r2SCAN+rVV10 run on Sn₂(BF₄)F₃ (P3m1, #156) finished: V/N = 17 A^3/atom; vs experimental value: Sn2(BF4)F3 (P21/c): volume = 16.80 Å³/atom (diffraction)
r2SCAN+rVV10 run on strontium selenite (Pnma, #62) finished: V/N = 15 A^3/atom; vs experimental value: SrSeO3 (P21/m): volume = 15.29 Å³/atom (295 K, diffraction)
r2SCAN+rVV10 run on barium magnesium silicide (BaMg₂Si₂) (I4/mmm, #139) finished: V/N = 24 A^3/atom; vs experimental value: volume = 23.98 Å³/atom (diffraction)
r2SCAN run on intermetallic TiCuGa (P-6m2, #187) finished: V/N = 14 A^3/atom